DFT results

ZnSiSe3 (Cm, #8) | DD-r2SCANH with spin-orbit coupling | excess of the least direct gap over the band gap by DD-r2SCANH: 0.02 eV
hafnium carbide Hf3C2 (P-3m1, #164), (10-13) surface plane | r2SCAN+D4 | work function: 3.5 eV
CoAl(BO3)2 (P2/c, #13) | r2SCAN+U | shear modulus: 157 GPa | Young's modulus: 385 GPa
ScAlO3 (scandium aluminate) (Pbcn, #60) | r²SCAN | volume: 12 Å³ per atom [experiment: ScAlO3 (Pnma): volume 9.30 Å³/atom (283 K, diffraction)]
Bi3O3S (R-3, #148) | r²SCAN | density: 8.31 g/cm³ | energy above competing phases: 124 meV/atom | cohesive energy: 3.54 eV/atom | states at Fermi level: 0.25 per eV per atom
copper cadmium phosphide Cu2CdP8 (C2/c, #15) | r2SCAN+rVV10 | formation energy: 0.0 eV per atom
ScOBr (Pnma) | HSE06, on the structure from r2SCAN+rVV10, of the electrons alone, at long wavelengths | refractive index in HSE06: 1.859 | birefringence in HSE06: 0.222
W3Mo (Pm-3n), (310) surface | r²SCAN | work function: 4.5 eV
Ca2Re8BeB7 (Cm) | r²SCAN | net magnetic moment: 0.0 μB per atom
Na2BaCd4 intermetallic (I4/mmm, #139) | r²SCAN | width of the hyperbolic range of photon energy: 0.00 eV | chroma C*: 5 | lightness L*: 84 | redness a*: 3 | yellowness b*: -4 | least plasma energy over polarisations: 3.41 eV
FeCo3Ga4 intermetallic (P4/mmm, #123) | r²SCAN | density: 8.88 g/cm³ | energy above competing phases: 81 meV/atom | cohesive energy: 3.91 eV/atom | states at Fermi level: 0.24 per eV per atom
LiAg3 intermetallic (I4/mmm, #139), (001) surface plane | r²SCAN | surface energy: 0.9 J/m²
tin tantalum oxide SnTa2O6 (P-31m, #162), (0001) surface plane | r2SCAN+rVV10 (remark: may be polar) | surface energy: 1.0 J/m²
Zr4O7F (P-43m, #215) | r²SCAN | density: 6.12 g/cm³ | energy above competing phases: 140 meV/atom | cohesive energy: 7.19 eV/atom | states at Fermi level: 0.66 per eV per atom
HfCdAl38Sb40 (P-42m) | r2SCAN+rVV10 | computed band gap: 0.0 eV
calcium niobium oxide CaNb2O4 (Pbcm, #57) | r²SCAN | density: 5.47 g/cm³ | energy above competing phases: -80 meV/atom | cohesive energy: 6.69 eV/atom
mercury indium arsenide HgIn4As5 (I-4, #82) | r²SCAN | bulk modulus: 56 GPa
ZrIrBi intermetallic (F-43m, #216) | r2SCAN+rVV10 | formation energy: -0.8 eV per atom
CdGa4P4S (R3m, #160) | r²SCAN | volume: 21 Å³ per atom
Dy3MgThS7 (Cm) | PBEsol | spin polarisation of the current, negative for the minority spin: 0.00 % | ratio of the highest to the middle plasma frequency: 1.8
Sn2SbAs3 (Imm2, #44) | r2SCAN+rVV10 | formation energy: 0.0 eV per atom
HfTaPt4 intermetallic (Amm2, #38), (010) surface plane | r²SCAN | surface energy: 2.2 J/m²
Ba7SrCaSi12O15(CN2)6N8 (P1, #1) | PBE0, of the electrons alone, at long wavelengths | birefringence: 0.164 | refractive index: 1.727
Tl2AgInSb2Te2Se4 (P-3m1, #164) | r²SCAN | density: 7.08 g/cm³ | energy above competing phases: 32 meV/atom | cohesive energy: 2.80 eV/atom
thorium cobalt silicide ThCoSi (P63/mmc, #194), (11-24) surface plane | r²SCAN | surface energy: 1.5 J/m²
Zn4As2Br3 (Pa-3, #205) | HSE06 | computed band gap: 2.6 eV
tin tungsten oxide Sn3WO6 (C2/m, #12), (110) surface plane | r²SCAN | surface energy: 0.3 J/m²
tantalum iron boride TaFeB3 (Cmcm, #63) | r²SCAN | largest atomic moment: 1.70 μB | magnetisation: 0.00 T | size of the spin polarisation at Fermi level: 0.00 % | lead of parallel spins over the best other order: -61 meV per magnetic atom
praseodymium nickel germanide PrNiGe (Pnma, #62) | r²SCAN | bulk modulus: 70 GPa
MgGeAs2 (magnesium germanium arsenide) (I-42d, #122) | r2SCAN+rVV10 | density: 4.20 g/cm³ | energy above competing phases: 13 meV/atom | cohesive energy: 3.35 eV/atom
Sr3Mg2CdZn3Sb6 (Pnma), (001) surface | r²SCAN | ionization potential: 4.4 eV
Sb2As (P-3m1, #164) | r2SCAN+rVV10 | bulk modulus: 71 GPa